TiF4 (C2/c) / r2SCAN+rVV10 shifted to the HSE06 gap / refractive index at 589 nm (at 43° from c) 1.60 / refractive index at 589 nm (along b) 1.62 / refractive index at 589 nm (at 43° from a) 1.68
FrRbAt2 (R-3m) / r2SCAN shifted to the HSE06 gap+SOC / refractive index at 589 nm (across c) 1.87 / refractive index at 589 nm (along c) 1.88
HfRb₂F₆ (P4₂/mnm) / r2SCAN shifted to the HSE06 gap / refractive index at 589 nm (across c) 1.39 / refractive index at 589 nm (along c) 1.40
CrZn₂K₂Se₄ (C2/m) / r2SCAN+rVV10 shifted to the HSE06 gap / refractive index at 589 nm (nearly perpendicular to the ab plane) 2.21 / refractive index at 589 nm (at 3° from a) 2.29 / refractive index at 589 nm (along b) 2.31
RbGaThBr6 (P-31c) / r2SCAN+rVV10 shifted to the HSE06 gap / refractive index at 589 nm (across c) 1.89 / refractive index at 589 nm (along c) 1.82
C₈H₄N₂ (Pmn2₁) / r2SCAN+rVV10 shifted to the HSE06 gap / refractive index at 589 nm (along a) 1.93 / refractive index at 589 nm (along b) 1.65 / refractive index at 589 nm (along c) 2.05
Na₈CmO₆ (P1̄) / r2SCAN shifted to the HSE06 gap / refractive index at 589 nm (at 33° from c) 1.25 / refractive index at 589 nm (at 59° from a) 1.50 / refractive index at 589 nm (at 45° from b) 1.62
SmZrF7 (P21) / r2SCAN shifted to the HSE06 gap / refractive index at 589 nm (at 8° from a) 1.48 / refractive index at 589 nm (along b) 1.48 / refractive index at 589 nm (nearly perpendicular to the ab plane) 1.49
ordered Ba₁.₅Ca₀.₅PaN₃ (C2/m) / r2SCAN shifted to the HSE06 gap / refractive index at 589 nm (at 36° from c) 2.94 / refractive index at 589 nm (along b) 3.00 / refractive index at 589 nm (at 19° from a) 3.01
RbTlHfS3 (P21/m) / r2SCAN+rVV10 shifted to the HSE06 gap / refractive index at 589 nm (nearly perpendicular to the ab plane) 2.64 / refractive index at 589 nm (along b) 2.91 / refractive index at 589 nm (at 4° from a) 2.92
CsRbNa2Cl4 (P2/m) / r2SCAN+rVV10 shifted to the HSE06 gap / refractive index at 589 nm (along b) 1.61 / refractive index at 589 nm (along a) 1.61 / refractive index at 589 nm (perpendicular to the ab plane) 1.62
NpNiBa₂S₅ (Cmc2₁) / r2SCAN+rVV10 shifted to the HSE06 gap / refractive index at 589 nm (along a) 2.94 / refractive index at 589 nm (along b) 2.64 / refractive index at 589 nm (along c) 2.49
BiGaPd₂Zr₂ (I4̄2d) / r2SCAN shifted to the HSE06 gap / refractive index at 589 nm (across c) 5.13 / refractive index at 589 nm (along c) 5.71
MnCl₂·2H₂O (C2/m) / r2SCAN+U+rVV10 shifted to the HSE06 gap / refractive index at 589 nm (along b) 1.65 / refractive index at 589 nm (at 40° from a) 1.66 / refractive index at 589 nm (at 47° from c) 1.74 [expt.: refractive index = 1.613 (at 589 nm, middle principal value, grain immersion in white light)]
WFeMn₂O₆ (P1) / r2SCAN+U shifted to the HSE06 gap / refractive index at 589 nm (at 27° from c) 2.44 / refractive index at 589 nm (at 25° from a) 2.57 / refractive index at 589 nm (nearly perpendicular to the ac plane) 2.65
K₄As₃ (Cmcm) / r2SCAN+rVV10 shifted to the HSE06 gap / refractive index at 589 nm (along a) 1.45 / refractive index at 589 nm (along b) 2.65 / refractive index at 589 nm (along c) 1.26
CH3Cl (Cmc21) / r2SCAN+rVV10 shifted to the HSE06 gap / refractive index at 589 nm (along a) 1.55 / refractive index at 589 nm (along b) 1.63 / refractive index at 589 nm (along c) 1.64
BAsO3 (P21/c) / r2SCAN+rVV10 shifted to the HSE06 gap / refractive index at 589 nm (along b) 1.79 / refractive index at 589 nm (at 44° from c) 1.80 / refractive index at 589 nm (at 28° from a) 1.88
C₆H₅N₂O₆Rb (P2₁/c) / r2SCAN+rVV10 shifted to the HSE06 gap / refractive index at 589 nm (at 32° from c) 1.52 / refractive index at 589 nm (at 34° from a) 2.06 / refractive index at 589 nm (along b) 2.64
AgVO₃·H₂O (Pnma) / r2SCAN+rVV10 shifted to the HSE06 gap / refractive index at 589 nm (along a) 2.22 / refractive index at 589 nm (along b) 2.04 / refractive index at 589 nm (along c) 2.07
PtP₂O₆ (Pmna) / r2SCAN shifted to the HSE06 gap / refractive index at 589 nm (along a) 1.76 / refractive index at 589 nm (along b) 1.76 / refractive index at 589 nm (along c) 1.69
Ba₂PN₃ (Cmcm) / r2SCAN shifted to the HSE06 gap / refractive index at 589 nm (along a) 2.40 / refractive index at 589 nm (along b) 2.38 / refractive index at 589 nm (along c) 2.39
Ga₂CdBr₂Cl₆ (P3̄) / r2SCAN+rVV10 shifted to the HSE06 gap / refractive index at 589 nm (across c) 1.78 / refractive index at 589 nm (along c) 1.86
CsH₂PO₄ (P2₁/c) / r2SCAN shifted to the HSE06 gap / refractive index at 589 nm (along b) 1.53 / refractive index at 589 nm (perpendicular to the ab plane) 1.54 / refractive index at 589 nm (along a) 1.55 [expt.: CsH2PO4 (P21/m): refractive index = 1.508 (at 589 nm, least principal value, optical microscopy)]